Calculated properties

compound & space group & case & theory & remark & result & experimental value \\
\hline
MgZnO2 & Pmn21 & -1% biaxial strain in the (001) plane & HSE06@PBE & - & computed band gap 3.65 eV & Mg0.5Zn0.5O (alloy): band gap = 4.5 eV (film, metastable solid solution) \\
orthorhombic tungsten molybdenum rhenium sulfide (W2MoReS8) & Pmm2 & biaxially strained by +0.75% in the (010) plane & PBE+D3(BJ) & - & density of states within about 0.4 eV of the Fermi level 0.235 states/eV per atom & - \\
tetragonal P2O2S & I4/mmm & - & PBEsol & doubtful & density of states within about 0.2 eV of the Fermi level 0.063 states/eV per atom & - \\
orthorhombic In6NP5 & C222 & - & PBEsol & doubtful: the gap is so narrow that the bands may be crossed or inverted & computed smallest direct gap 0.082 eV & - \\
SnS & F-43m & - & LDA (VWN) & doubtful: it includes the strain energy of another functional's geometry & energy relative to the Pnma structure 395.5 meV/atom & - \\
tetragonal strontium vanadium niobium oxide (Sr2VNbO6) & P4/mmm & biaxially strained by -2.25% in the (001) plane & PBE & - & strain normal to the (001) plane 1.383 % & - \\
trigonal GeSiCSn & P3m1 & - & PET-OMAD-S (machine-learned potential) & - & volume 18.3 Å³ per atom & - \\
AlB3N3Sb & Pmm2 & - & PBE+D2 & - & computed band gap 0.00 eV & - \\
Sc5CoSb3 & P63/mcm & - & LDA & - & density of states within about 0.4 eV of the Fermi level 0.893 states/eV per atom; largest spin moment on one atom 0.000 μB & - \\
tetragonal CoPt3AgCd3 intermetallic & P4mm & lattice fixed to that of CoAu3AgCd3 & PBE & - & mean distance to the nearest neighbour 2.801 Å; mean distance from the Pt site to its 12 nearest neighbours 2.900 Å & - \\
cubic lutetium dihydride & - & biaxially strained by -3% in the (001) plane & r²SCAN & doubtful & lowest optical phonon at the zone centre (negative if imaginary) 990.0 cm⁻¹ & - \\
GaBAsP & R3m & - & r²SCAN+rVV10 & - & electron effective mass 0.31 electron masses & - \\
orthorhombic yttrium manganese arsenide (YMnAs) & Cmcm & - & PBE & - & magnetic moment 0.00 μB per atom & - \\
wurtzite mercury selenide & - & - & rVV10 & - & formation energy -0.11 eV per atom & HgSe (sphalerite, F-43m): formation enthalpy = -58.6 kJ/mol \\
rock-salt iron(II) oxide & - & biaxially strained by +1.6% in the (111) plane & LDA & - & volume 9.3 Å³ per atom & unstrained FeO (Fm-3m): volume = 10.12 Å³/atom (298 K, diffraction) \\
hexagonal barium titanate & - & +2% [1-100] uniaxial strain, lateral dimensions fixed & PBE & - & uniaxial stress, positive in tension 4.666 GPa & - \\
orthorhombic BeBrCl & Pbam & under uniaxial strain of -3% in the [001] direction & r²SCAN+rVV10 & - & hole mass (harmonic mean over directions) 2.153 m_e; energy relative to the unstrained cell 4.345 meV/atom; uniaxial stress, positive in tension -1.792 GPa & - \\
trigonal Sn2Ge7Pb3 & P3m1 & - & PBE & - & density of states within about 0.4 eV of the Fermi level 0.259 states/eV per atom & - \\
rutile HfO2 & P42/mnm & - & HSEsol & - & computed band gap 5.59 eV & HfO2 (phase not stated): band gap = 5.9 eV \\
trigonal indium gallium aluminum nitride (InGa2Al3N6) & P3m1 & - & MACE-MPA-0 (machine-learned potential) & - & volume 11.8 Å³ per atom & - \\
monoclinic AlBNSb & Cm & under uniaxial strain of -0.75% in the [010] direction & PBEsol & - & density of states within about 0.2 eV of the Fermi level 0.286 states/eV per atom & - \\
rhombohedral tantalum vanadium gallium germanide (Ta3V3GaGe) & R3 & - & PET-MAD-S 1.6 (machine-learned potential) & - & volume 15.3 Å³ per atom & - \\
orthorhombic ordered Ge0.5Si0.5O2 & Imm2 & - & SevenNet-0+D3(BJ) (machine-learned potential) & - & volume 8.7 Å³ per atom & - \\
monoclinic NiAl4 intermetallic & C2/m & external pressure of 15 GPa & PBE & - & density of states within about 0.2 eV of the Fermi level 0.341 states/eV per atom & - \\